## Ti2In in P63/mmc
SevenNet-0 (machine-learned potential) results
lowest zone-center optical phonon frequency (negative if imaginary): 30.62 1/cm

## Hf2IrCo2, film with its surfaces parallel to the (100) planes, around 10 Å in thickness, indices relative to the ordered structure's axes, outermost Co exchanged for Ni
HSEsol results
work function φ: 3.64 eV

## KTiS2 in R3m, no. 160, neutral potassium vacancy, relative to the pure elements, supercell of 28 atoms
vdW-DF3-opt1 results
remark: doubtful: it includes the strain energy of another functional's geometry
defect formation energy: 0.99 eV

## Ir2PdGa3 in P4/mmm, no. 123, (110) facet, slab thickness = 8.2 Å
PBEsol results
computed bandgap energy: 0.00 eV

## Na2CdSiSe2S2 in C2, no. 5
LDA results
E_form: -0.87 eV per atom

## ZrSnGeSiO8 in Pm, no. 6
r2SCAN results
hole effective mass m_h* harmonically averaged over directions: 1.581 m_e
maximum phonon frequency at Γ (simulation cell): 865.6 1/cm

## Rb2PdO2 in Cmc21, (010) surface, 22.3 Å film
r2SCAN results
VBM depth below vacuum: 1.81 eV

## Sc2ZnAl2 in P4/mbm, no. 127, (100) facet, slab thickness = 6.5 Å
r2SCAN results
work function φ: 3.47 eV

## WSTe in Amm2, no. 38
rev-vdW-DF2 results
cell volume per atom: 21.4 Å³ per atom

## 2H-CdI2, isolated sheet, number of layers: 2
r2SCAN results
computed minimum direct band gap: 3.018 eV
experiment: CdI2 (P63mc): smallest direct gap 3.8 eV (at an unstated temperature, by optical reflectivity, on a single crystal)

## Ag6Al in R-3, no. 148
r2SCAN results
density of states within about 0.4 eV of the Fermi energy: 0.279 states/eV per atom

## YPtPdIn in P63mc, neutral Pd interstitial, 32-atom cell
vdW-DF3-opt1 results
density of states within about 0.4 eV of the Fermi energy: 0.503 states/eV per atom